- LiSbF2Br2 in P4mm: revPBE+D3(BJ) (remark: doubtful) direction-averaged hole mass mh (harmonic mean) 1.010 m_e
- ZrAl3-type Pd3Mn, ferromagnetic: DFT (PBE) (remark: doubtful) electronic density of states near the Fermi level (within about 0.4 eV) 0.824 states/eV per atom, spin polarization P close to the Fermi level -0.82 %
- AuNiSn2 in P-6m2, -3.6% biaxial strain in the (0001) plane: MACE-MPA-0 (machine-learned potential) V/N 20.0 A^3/atom
- ordered Zr0.5Ti0.5GeSi in No. 5, biaxial ε∥ = +1%, (001) plane: PET-OMat-S (machine-learned potential) V/N 16.7 A^3/atom
- CdSb2TiS6 in No. 146: SevenNet-l3i5 (machine-learned potential) lowest zone-centre optic mode frequency (negative when imaginary) 37.23 1/cm
- ordered Cd0.5Zn0.5TiO3 in No. 146: MACE-MPA-0 (machine-learned potential) lowest zone-centre optic mode frequency (negative when imaginary) 113.3 1/cm
- ordered W0.5Mo0.5S1.25Se0.75 in No. 8, applied [001]–[010] shear of +2.25%: GFN1-xTB (tight binding) direction-averaged hole mass mh (harmonic mean) 1.013 m_e, elastic strain energy 1.929 meV atom⁻¹, shearing stress 1.529 GPa
- Nb2CIn MAX phase: PET-OMat-S (machine-learned potential) lowest zone-centre optic mode frequency (negative when imaginary) 65.21 1/cm
- sodium bismuth fluoride in No. 166: PBE+D3 theoretical E_gap 4.29 eV
- ordered Hf0.5Ti0.5TaO4 in No. 65: DFT (PBE) electronic density of states near the Fermi level (within about 0.4 eV) 0.446 states/eV per atom, spin polarization P close to the Fermi level 52.19 %, largest on-site spin moment 0.717 μ_B
- SnCa3I8 in No. 156: HSE06@PBE theoretical E_gap 2.73 eV
- BiI in P63/mmc: optB88-vdW theoretical E_gap 0.00 eV; vs lab value: BiI (C2/m): band gap 0.17 eV (roughly, a direct gap, at 80 K, by angle-resolved photoemission, on a single crystal)